As measured, unstrained MgGeO3 (Pbca) has an optical gap of 5.68 eV (polycrystal, 295 K, diffuse reflectance).
Task: estimate the DFT-LDA result for orthopyroxene magnesium metagermanate (-2.25% (001) biaxial strain).
Answer: calculated E_g (direct) 3.165 eV

Q: What does GW (G0W0@r2SCAN) give for ordered Sn0.5Si2.5N4 in No. 6 (+2.25% [010]/[001] shear strain)?
A: The calculated E_g (direct) is 5.271 eV and the median of the optical transition energies is 11.61 eV.

Q: What does HSE06 hybrid DFT give for CuGa2SbSe2 in No. 119?
A: The calculated E_g (direct) is 0.302 eV.

Task: estimate the HSE06 hybrid DFT result for Be3Zn3S4Te2 in No. 156 (-0.75% (0001) biaxial strain).
Answer: calculated E_g (direct) 2.348 eV, E(ε) − E(0) 1.144 meV per atom and mean biaxial stress (tension positive) -1.101 GPa

Q: What does DD-RSH-CAM give for Ca3Ga3Si2SbO14 in No. 150?
A: The calculated E_g (direct) is 7.545 eV.

Q: What does ωB97X give for C4H10Cl2N10Zn in No. 15 (+3.6% (001) biaxial strain)?
A: The calculated E_g (direct) is 10.44 eV.

Q: What does WC give for Ba2ScNbO6 in Amm2 (-1.5% biaxial strain in the (010) plane)?
A: The calculated E_g (direct) is 1.254 eV.

Task: estimate the HSE06+D3(BJ) result for C18H12N4 in P-1 (at 1.5 GPa).
Answer: calculated E_g (direct) 2.017 eV